DFT results

Q: What does r2SCAN+rVV10+SOC give for Rb2NaTlI4 (#10)?
A: The enthalpy of formation is -1.55 eV atom⁻¹.

Task: estimate the PBEsol result for YZrAu2Ge2 (#156).
Answer: theoretical density 10.37 g/cm^3, average nearest-neighbour interatomic distance 2.691 Å, length of lattice vector a 4.396 Å, c 6.882 Å and mean distance d_avg of the 14 nearest atoms from the Zr site 3.083 Å

Q: What does HSE06+D3(BJ) give for ZrSnPtTe6 (Cm)?
A: The theoretical band gap is 0.00 eV.

Task: estimate the PBEsol result for Mg3NBi (#221).
Answer: bulk modulus K 77 GPa

Q: What does rVV10 give for PtTe5 (#65) (under an applied pressure of 4.5 GPa) (remark: without LO-TO splitting)?
A: The top zone-centre optical mode is 153 cm⁻¹.

Task: estimate the LDA+SOC result for HfAlS (#129).
Answer: theoretical band gap 0.00 eV

Q: What does OFR2 give for MnPd2Ga (#225)?
A: The V/N is 14.2 Å3/atom.

Task: estimate the M06-SX result for MgGeN2 (#122) (-1.2% isotropic strain within the (110) plane).
Answer: theoretical minimum vertical band gap 4.525 eV
Measurements on MgGeN2 (Pna21) find a band gap of 4.28 eV (film, optical transmittance).

Q: What does r²SCAN give for B2NP (#31) (under an applied pressure of 12 GPa) (remark: without LO-TO splitting)?
A: The top zone-centre optical mode is 1043 cm⁻¹.

Task: estimate the PBEsol result for ordered BaGa0.5Al3.5 (#115).
Answer: room-temperature resistivity 26.2 μΩ cm

Task: estimate the r²SCAN result for ZrAl2 (#191) (uniaxial strain ∥ [1-100]: -4.5%, transverse dimensions constant) (remark: without LO-TO splitting).
Answer: top zone-centre optical mode 468 cm⁻¹

Q: What does HSE06 give for TiMg (#129) (remark: doubtful)?
A: The mean carrier speed at the Fermi energy is 4.517 10⁵ m/s.

Task: estimate the AM05 result for wurtzite CdS (uniaxially strained by -1% along [0001]).
Answer: V/N 25.0 Å3/atom
When unstrained CdS (P63mc) is measured, the volume is 25.12 Å³/atom (diffraction).

Q: What does r2SCAN+rVV10 give for HfSnS4 (#156)?
A: The V/N is 22.8 Å3/atom.

Task: estimate the PBEsol result for BeZn3S4 (#215) (uniaxially strained by +0.8% along [001]).
Answer: softest optical mode frequency at q = 0 (negative if unstable) 95.59 cm⁻¹, mean high-frequency relative permittivity 5.887, zero-frequency electronic refractive index (directional average) 2.426 and birefringence n∥ − n⊥ relative to the optic axis 0.009

Q: What does MACE-MPA-0 (machine-learned potential) give for ordered Y2Hf0.5Zr0.5Zn3 (#12)?
A: The polycrystalline transverse sound velocity is 1.991 km/s and the Debye temperature derived from elastic moduli is 240.4 K.

Q: What does HISS give for ZrAuAg2 (#139)?
A: The V/N is 18.3 Å3/atom.

Task: estimate the HSE06 result for Mg2YNbO6 (#146).
Answer: theoretical band gap 5.41 eV

Task: estimate the PBEsol result for Ba3SrTa2S9 (P-3m1) (remark: doubtful).
Answer: mean high-frequency relative permittivity 8.769 and zero-frequency electronic refractive index (directional average) 2.961

Task: estimate the r2SCAN+rVV10 result for RuNO2F6 (Cmmm) (at 6 GPa).
Answer: net magnetic moment μ 0.30 Bohr magnetons per atom

Task: estimate the PBEsol result for LaPtSb (#216) (remark: doubtful: the gap is so narrow that the bands may be inverted).
Answer: effective mass of electrons 0.03 m0

Task: estimate the HSE06 result for tolovkite (IrSbS).
Answer: theoretical minimum vertical band gap 2.422 eV

Task: estimate the HSE06 result for roquesite (CuInS2) (+2% isotropic strain within the (001) plane).
Answer: theoretical minimum vertical band gap 1.210 eV, strain-induced change in total energy 3.683 meV atom⁻¹ and ⟨σ∥⟩ (tension positive) 1.347 GPa
Measurements on unstrained CuInS2 (tetragonal, I-42d) find a band gap of 1.5 eV (direct).

Task: estimate the rSCAN result for Ti2IrCu5 (C222).
Answer: enthalpy of formation -0.23 eV atom⁻¹

Task: estimate the DD-RSH-CAM result for 3C-SiC (F-43m) (+2.25% shear strain between [110] and [001]).
Answer: theoretical band gap 2.33 eV
As measured, unstrained SiC (3C, zincblende, F-43m) has a band gap of 2.4 eV (298 K).

Task: estimate the PET-OMat-S (machine-learned potential) result for Ta3MnRh4 (#139).
Answer: softest optical mode frequency at q = 0 (negative if unstable) 55.91 cm⁻¹

Task: estimate the MACE-MPA-0 (machine-learned potential) result for LaScOTe2 (#129).
Answer: G_VRH 26.64 GPa, Hill Young's modulus EH 67.99 GPa, highest Γ-point phonon frequency of the simulation cell 483.6 cm⁻¹, ν (Hill average) 0.276, polycrystalline longitudinal sound velocity 3.845 km/s and polycrystalline transverse sound velocity 2.139 km/s

Task: estimate the HSE06 result for Li2SiS3 (#36) (under an applied pressure of 6 GPa).
Answer: theoretical minimum vertical band gap 4.393 eV

Task: estimate the HISS+SOC result for Nb5MoSn2 (#115).
Answer: near-Fermi-level density of states (DOS, window half-width ≈ 0.2 eV) 0.694 states/eV per atom

Q: What does rev-vdW-DF2 give for TaSe2 (R-3m) (+3.38% shear strain between [1-100] and [11-20])?
A: The theoretical band gap is 0.00 eV.
Measurements on unstrained TaSe2 (2H, P63/mmc) find a band gap of 0 eV (a metal, no gap).

Task: estimate the LDA result for Si3GeSn2 (#119).
Answer: c33 114.4 GPa, c44 54.49 GPa, ν (Hill average) 0.241, Vickers hardness HV from an empirical formula 6.704 GPa, polycrystalline longitudinal sound velocity 5.392 km/s and polycrystalline transverse sound velocity 3.151 km/s

Task: estimate the HSE06 result for Cs2ZrSe3 (#63).
Answer: length of lattice vector a 13.37 Å, unit-cell parameter b 9.565 Å, c 7.177 Å, theoretical density 4.299 g/cm^3 and average nearest-neighbour interatomic distance 2.934 Å